Computed values

PBE run on AgPb4Se4S4 (space group R3m, No. 160) finished: calculated density = 6.072 g/cm³, mean distance to the closest neighbouring atom = 2.671 Å, cell parameter a = 8.137 Å, lattice parameter c = 19.76 Å, mean distance d_avg of the 4 nearest atoms from the Ag site = 2.577 Å
Stillinger-Weber (force field) run on Cd2Hg3ZnTe6 (space group P3m1, No. 156), P3m1 atomic arrangement with 40% mixed pairs finished: volume = 32.8 Å^3/atom
MS2 run on rock-salt ZrN (space group Fm-3m, No. 225) finished: volume = 11.9 Å^3/atom; vs experiment: volume = 11.99 Å³/atom (diffraction)
PBEsol run on CrZrCN (space group R3m, No. 160) (remark: not the ground state) finished: E_f = -0.78 eV/atom
PBE run on AuInO3 (space group C2/c, No. 15) (remark: doubtful) finished: mean distance to the closest neighbouring atom = 2.049 Å
SCAN run on SnZrO3 (space group Pm-3m, No. 221), in the PbZrO3 lattice finished: bulk modulus B0 = 169 GPa
r2SCAN run on Ba2TaZrO6 (space group P4/mmm, No. 123) finished: volume = 14.3 Å^3/atom
PBE+D3(BJ) run on AgSbOTe (space group P3m1, No. 156) finished: average DOS within approximately ±0.4 eV of the Fermi level = 0.402 states/eV per atom
r2SCAN run on Na4RuPtSb4 (space group C2/m, No. 12) finished: average DOS within approximately ±0.2 eV of the Fermi level = 0.350 states/eV per atom
MACE-MPA-0 (machine-learned potential) run on ordered Ta0.5Nb0.5N (space group P3m1, No. 156) finished: polycrystalline shear modulus in the Voigt-Reuss-Hill approximation = 42.78 GPa, polycrystalline Young's modulus (Hill) = 120.8 GPa, stiffness matrix element C11 = 280.6 GPa, stiffness matrix element C12 = 198.7 GPa, stiffness matrix element C13 = 195.8 GPa, stiffness matrix element C33 = 301.8 GPa
PBE+D3 run on ordered ZnS0.8Se0.2 (space group R3m, No. 160), under uniaxial strain of -2% in the [0001] direction finished: calculated VBM–CBM gap = 2.10 eV
PET-OMAD-S (machine-learned potential) run on RuVO4 (space group Cmmm, No. 65) finished: volume = 9.9 Å^3/atom
optB88-vdW run on PtPdTe2S2 (space group Pm, No. 6) finished: calculated VBM–CBM gap = 0.00 eV
r2SCAN+rVV10 run on hcp Co finished: magnetic moment = 1.69 μB/atom; vs experiment: saturation moment per atom = 1.7 μB (0 K)
CHGNet 0.3.0 (machine-learned potential) run on Zr2N2O (space group P1, No. 1), under uniaxial strain of -3% in the [001] direction finished: volume = 13.0 Å^3/atom
CHGNet 0.3.0+D3(BJ) (machine-learned potential) run on zinc-blende CuCl, +1.5% (110) biaxial strain, out-of-plane dimension fixed finished: lowest zone-center optical phonon frequency (negative if imaginary) = 93.45 cm⁻¹